Simulation summary

HfNbTi2O8 (Cmm2), -1% uniaxial strain along [100] by DFT (PBEsol) => DOS near EF (about ±0.4 eV) 0.345 states/eV per atom, spin polarization ratio near the Fermi energy 40.14 %, largest local magnetic moment (spin contribution) 0.296 μ_B, elastic strain energy 1.561 meV/atom, uniaxial stress (tension positive) -4.184 GPa
scandium lanthanum aluminum oxide (Sc2LaAlO6) (R3), cell parameters taken from Sc2InAlO6 by DFT-LDA => calculated bandgap 4.19 eV
TiSiO4 (Cmmm), -2.25% (010) biaxial strain by DFT (PBE) => softest optical mode frequency at q = 0 (negative if unstable) 124.0 cm⁻¹
Ge3Sn3N8 (R-3m), -2% biaxial strain in the (11-20) plane by DFT (PBEsol) => out-of-plane strain ε⊥ for the (11-20) orientation 1.150 %
VCuO4 (Imma) by DFT (PBE) => V/N 11.8 Å3/atom
cubic GaAs, +0.75% (001) biaxial strain by RPBE => elastic strain energy 0.822 meV/atom, ⟨σ∥⟩ (tension positive) 0.705 GPa
magnesium copper tin telluride (MgCu2SnTe4) (I-4) by PET-OMat-S (machine-learned potential) => incompressibility 42 GPa
lead strontium zirconium oxide (PbSrZr2O6) (Pmm2) by r2SCAN meta-GGA => V/N 14.5 Å3/atom
BN, sheet, biaxially strained in plane by +2.4% by PW91 => valence band maximum below the vacuum level 5.95 eV
vacancy-ordered double perovskite K2SnCl6 (Fm-3m) by r2SCAN meta-GGA => average electron effective mass 0.48 m_0
magnesium cadmium mercury selenide (Mg2Cd3Hg3Se8) (P222) by DFT (PBE) => average electron effective mass 0.05 m_0
intermetallic Li2Pt7Pd7 (Cm) by PET-OMat-S (machine-learned potential) (remark: without LO-TO splitting) => maximum zone-center phonon frequency (no LO-TO splitting) 339 cm⁻¹
AgSbCl4 (C2/m), +1% (100) biaxial strain by PBE+D3(BJ) => a-axis length 11.72 angstrom, b-axis length 3.982 angstrom, c 7.060 angstrom, ρ_calc 3.797 g/cm³, mean NN distance 2.676 angstrom, shortest bond length from Cl to its first coordination sphere 2.640 angstrom
Ag (R-3m), under an applied pressure of 2 GPa by EAM (force field) => V/N 16.7 Å3/atom [experiment: Ag (Fm-3m) at ambient pressure: volume = 17.06 Å³/atom (diffraction)]
K6NbVSe8 (R3) by PET-MAD-S 1.6 (machine-learned potential) => VRH shear modulus G 5.12 GPa, Hill-averaged Young's modulus 14.01 GPa, elastic constant C11 22.54 GPa, elastic constant C12 17.40 GPa, elastic constant C13 12.41 GPa, elastic constant C33 29.10 GPa
lanthanum manganese silicide (LaMn2Si2) (I4/mmm) by DFT (PBE) => DOS near EF (about ±0.2 eV) 0.616 states/eV per atom, spin polarization ratio near the Fermi energy -14.23 %, largest local magnetic moment (spin contribution) 1.936 μ_B [experiment: ordered moment = 2.74 μB (for Mn, 4.2 K, neutron powder diffraction)]
cadmium titanium oxide (CdTiO3) (R-3), cell parameters taken from MgTiO3 by WC => calculated bandgap 3.20 eV [experiment: CdTiO3 (R-3): band gap = 3.98 eV (film, 125.07 nm, UV-Vis transmission)]
alpha-NaS, uniaxial strain ε = -1% along [1-100] by DFT (PBE) => hole effective mass (harmonic mean over directions) 1.069 m_0, elastic strain energy 0.401 meV/atom, uniaxial stress (tension positive) -0.424 GPa
YVO3 (Pnma) by HSE03 => largest local magnetic moment (spin contribution) 1.535 μ_B [experiment: ordered moment = 1.72 μB (low-temperature perovskite phase (below 75 K), single crystal, for V, neutron diffraction magnetic refinement)]
cadmium cobalt fluoride (CdCoF4) (Cmmm) by DFT (PBEsol) => formation energy -1.85 eV atom⁻¹
ScCdInO4 (R3m) by SevenNet-l3i5+D3(BJ) (machine-learned potential) => V/N 14.0 Å3/atom
WSn2TaS8 (P3m1) by PBE+D3(BJ) => ρ_calc 5.965 g/cm³, mean NN distance 2.517 angstrom, a-axis length 3.398 angstrom, c 23.91 angstrom, mean Ta-site bond distance (CN = 6) 2.491 angstrom
TlLuTe2 (R-3m), on the lattice of TlSbTe2 by DFT (PBE) => incompressibility 30 GPa
rock-salt LaN, uniaxial strain ε = -2.4% along [001] by DFT-LDA => V/N 17.6 Å3/atom [experiment: unstrained LaN (Fm-3m): volume = 18.30 Å³/atom (diffraction)]